First-principles data

* Pt₇Mn (I4/mmm), neutral Oᵢ, supercell of 32 atoms: DFT-PBEsol (remark: doubtful) net spin magnetic moment per cell 0.577 Bohr magnetons
* AlCoGe (P4/nmm): r2SCAN+rVV10 density of electronic states g(E) within roughly 0.4 eV on either side of the Fermi level 0.361 states/eV per atom, spin polarisation of the electronic states near the Fermi level 19.88 %, largest atomic spin magnetic moment 0.646 Bohr magnetons
* La2Pd3AuSb4 (C222), Pb substituting for Sb (site 2 of 3), 1 in 12: r2SCAN+SOC (remark: doubtful: it includes the strain energy of another functional's geometry) energy of substitution 0.4 eV
* SnCdPbTe₃ (Imm2), (010) facet, 6.3 Å thick film: BEEF-vdW calculated minimum direct energy gap 0.424 eV
* NiCu₂AsS₄ (I4̄2m), (100) facet, 7.8 Å thick film: HISS density of electronic states g(E) within roughly 0.2 eV on either side of the Fermi level 0.246 states/eV per atom
* Cs₃ClBr₂ (P3̄m1), (101̄0) facet, 4.3 Å thick film: vdW-DF3-opt2 electron affinity χ 2.0 eV
* CuSr₂ (C2/m), (010) facet, 4.3 Å thick film: hybrid DFT (HSE06) (remark: doubtful) density of electronic states g(E) within roughly 0.2 eV on either side of the Fermi level 0.610 states/eV per atom
* RuAl2 (Fddd): TASK calculated energy gap 0.3 eV [experiment: band gap = 0.3 eV (polycrystal, 95% dense, Arrhenius fit of resistivity above 500 K)]
* W₃Ta₃C₂N₄ (P3m1), neutral V_{N} (site 1 of 4), supercell of 48 atoms: DFT (r2SCAN) average displacement of first-nearest-neighbor atoms away from the defect site -0.002 Å, maximum atomic displacement in the host lattice 0.029 Å
* LaInOSe2 (P4/nmm), (101) surface, 7.8 Å film: N12 VBM depth below vacuum 3.9 eV
* NiTiSrAs₂ (I4̄m2), (100) facet, 5.9 Å thick film: DFT-PBEsol work function φ 4.0 eV
* CrMnAl2 (P4mm), (110) surface, 4.1 Å film: r2SCAN+rVV10 (remark: doubtful) specific surface energy 1.9 J m⁻²
* palladium diselenide (P2₁/c), Pt_{Pd}, site fraction 1/12: hybrid DFT (HSE06) calculated maximum bandgap in the neighbourhood of the Fermi energy 0.698 eV, calculated electronic gap between occupied and empty levels 0.698 eV [experiment: undoped PdSe2 (Pbca): band gap = 0.4 eV (powder, resistivity)]
* Zn₃Hg₂Se₅ (Cm): r2SCAN+SOC calculated maximum bandgap in the neighbourhood of the Fermi energy 0.511 eV, calculated electronic gap between occupied and empty levels 0.511 eV
* W₃TaN₄ (P6̄m2): PET-OMat-S (machine-learned potential) bulk modulus B 349 GPa
* W₂VSi₆ (I4/mmm), (110) facet, 4.5 Å thick film: vdW-DF3-opt1 (remark: doubtful: it includes the strain energy of another functional's geometry) specific surface energy 2.4 J m⁻²